DFT results

Formula	Symmetry	System	Functional	Remark	Theoretical bandgap [eV]	experimental value
beta-sodium disulfide	-	+2% equibiaxial strain in (0001)	GW (G0W0 from PBEsol)	-	2.91	-
Fe₃CoPt₄Mn₄	Pmm2, #25	-	DFT (PBE)	-	0.00	-
ZrO₂ (zirconium dioxide)	P4₂/nmc, #137	under 7.5 GPa	GW (G0W0 from PBEsol)	-	5.63	ZrO2 (tetragonal, P42/nmc) at ambient pressure: band gap = 5.78 eV (direct)
TiTaNbN₃	Pmm2, #25	+1% uniaxial strain parallel to [001]	DFT (PBEsol)	-	0.00	-
SnCdSSe	-	two-dimensional crystal, constrained to the SnGeSSe lattice	HSEsol	-	0.00	-
CuBiTe2	P3m1	-	DFT (PBE)	-	0.00	-
trigonal potassium hexafluorogermanate	-	-	HSE03	-	8.40	-
M'-yttrium tantalate	P2/c, #13	under 15 GPa	HSE06@PBE	-	5.94	YTaO4 (P2/c): optical gap = 5.1 eV (at an unstated temperature, from absorption and luminescence, on a powder)
ZrSe₂ (zirconium diselenide)	P4₂/nmc, #137	-	B3PW91	-	1.55	ZrSe2 (phase not stated): band gap = 1.2 eV (single crystal, 298 K, indirect, E perpendicular to c, optical transmission)
CuAu-type InGaAs₂	-	-	hybrid DFT (HSE06)	-	0.89	Ga0.5In0.5As (alloy, F-43m): band gap = 0.72 eV (polycrystal, 300 K, direct, n = 5e16 to 2.5e18 cm-3, photoconductivity)
Ba₂ZrTiO₆	Fm3̄m, #225	-	AM05	-	2.29	Ba2ZrTiO6 (alloy, Pm-3m): band gap = 3.3 eV (diffuse reflectance)
NaYbS₂	R3̄m, #166	constrained to the NaYbSe₂ lattice	HSEsol	4f levels left out	3.56	unstrained NaYbS2 (R-3m): band gap = 2.7 eV (optical absorption)
InSc₂N₃	Immm, #71	-	PBE0	-	2.96	-
antifluorite potassium hexabromoplatinate	-	+3% biaxial (001) strain at constant perpendicular cell length	DFT (PBE)	-	0.96	-
Pt₃PdGeSi₃	Pm, #6	+3% biaxial (100) strain at constant perpendicular cell length	revTPSS	-	0.00	-
Ga₂SbBi	R3m, #160	-	DFT (PBEsol)	-	0.00	-
TaO₂F (tantalum dioxyfluoride)	P4/mmm, #123	+1.5% uniaxial strain parallel to [110]	HSE06@PBE	-	3.37	unstrained TaO2F (Pm-3m): optical gap = 4.1 eV (powder, diffuse reflectance)
Hg₄SSe₂Te	P3m1, #156	-	hybrid DFT (HSE06)	-	0.00	-
MgZn3O4	Cm	-	DFT (r2SCAN)	-	1.68	Mg0.25Zn0.75O (alloy, wurtzite, P63mc): band gap = 3.8 eV (film, 300 K, optical absorption)
Ca₂HfZrO₆	Fm3̄m, #225	-	hybrid DFT (HSE06)	-	5.09	-
MoTe₂ (molybdenum ditelluride)	-	two-dimensional crystal, uniaxial strain of +1.6% in the sheet plane, transverse to the shortest primitive vector	DFT (LDA)	-	1.11	-
ScSr2TaO6	Pmm2	-	DFT (PBE)	-	1.58	-
SnZnO₂	P4mm, #99	-	HSE06@PBE	-	2.22	-
beta-silicon nitride	-	initial structure: P63/m	hybrid DFT (HSE06)	-	5.70	Si3N4 (amorphous): band gap = 5.0 eV (approximate value)
Cd₅S₃Se₂	R3m, #160	+2% biaxial (0001) strain at constant perpendicular cell length	DFT (r2SCAN)	-	1.11	-
In4Se3S	R3m	-1.6% biaxial strain in the (0001) plane	hybrid DFT (HSE06)	-	1.08	-
InGaS₃	P6₃/mmc, #194	-	DFT (PBE)	-	0.00	InGaS3 (P61): band gap = 2.73 eV (imaging spectroscopic ellipsometry)
HfSi3O8	P-4m2	at 12 GPa	HSE06@PBE	-	5.98	-
Pb₃Zr₂TiO₉	Pm, #6	+2% equibiaxial strain in (001)	DFT (PBE)	-	2.31	-
beta-nickel monoaluminide	-	-2% uniaxial strain parallel to [111]	DFT (r2SCAN)	-	0.00	unstrained NiAl (CsCl structure, Pm-3m): band gap = 0 eV (metallic, no gap)
Sr₂ZrTiO₆	Fm3̄m, #225	-	PBEsol+U	-	2.54	-
BaCdF4	R-3m	-	DFT (PBE)	-	3.70	-